DFT results

With PBEsol, we obtain for rhombohedral RhCuAl₄ in R3̄m a density of electronic states g(E) within roughly 0.2 eV on either side of the Fermi level of 0.360 states/eV per atom, a modulus of rigidity (Hill average) of 45.92 GPa, a VRH-averaged elastic modulus E of 121.5 GPa, an elastic stiffness c11 of 169.3 GPa, an elastic stiffness c12 of 83.89 GPa and an elastic stiffness c13 of 84.82 GPa.
Calculations on SiGe in P63mc with HSE06 (remark: without LO-TO splitting) yield a top zone-centre optical mode of 423 1/cm. When Si0.5Ge0.5 (diamond-type random alloy, Fd-3m) is measured, the highest zone-centre phonon is 490 cm⁻¹ (film, 300 K, Raman scattering).
Calculations on CrB-type ScGa with HSE06 yield a theoretical VBM–CBM gap of 0.0 eV.
With M11, we obtain for tetragonal GeSi₅C₆ in P4̄m2 (same cell size and shape as SnSi₅C₆) a theoretical VBM–CBM gap of 6.8 eV.
With r2SCAN, we obtain for tetragonal ZrMoN in P4/nmm a theoretical VBM–CBM gap of 0.0 eV.
Calculations on rhombohedral ordered Ga₀.₅Al₀.₅P in R3̄m (under biaxial strain of +3% in the (0001) plane, other dimensions fixed) with PBEsol yield a strain-induced change in total energy of 20.05 meV/atom and an average in-plane stress (tensile positive) of 5.020 GPa.
Calculations on rhombohedral ordered Mg₀.₂₅Zn₀.₇₅Se₀.₇₅Te₀.₂₅ in R3m with PET-MAD-S 1.6 (machine-learned potential) yield a modulus of rigidity (Hill average) of 24.32 GPa, a VRH-averaged elastic modulus E of 63.23 GPa, an elastic stiffness c11 of 91.09 GPa, an elastic stiffness c12 of 35.49 GPa, an elastic stiffness c13 of 30.17 GPa and an elastic stiffness c33 of 100.6 GPa.
With PBEsol, we obtain for orthorhombic ordered Mg₀.₆Zn₀.₂Cd₀.₂ in Imm2 a density of electronic states g(E) within roughly 0.2 eV on either side of the Fermi level of 0.309 states/eV per atom.
With r2SCAN, we obtain for monoclinic Zn₂C₃ in C2/m an orientationally averaged effective hole mass (harmonic average) of 0.508 m₀.
With HSE06, we obtain for Ti2Pt2GeSi in P-4m2 (-2.4% biaxial strain in the (001) plane) a theoretical VBM–CBM gap of 1.5 eV.
With PBEsol, we obtain for cubic K₂TiRuC₆ in Fm3̄m (same cell size and shape as K₂TiRuO₆) a density of electronic states g(E) within roughly 0.2 eV on either side of the Fermi level of 0.433 states/eV per atom.
Calculations on tetragonal CuMg₂GaS₄ in I4̄ with PBEsol yield an enthalpy of formation of -1.0 eV per atom.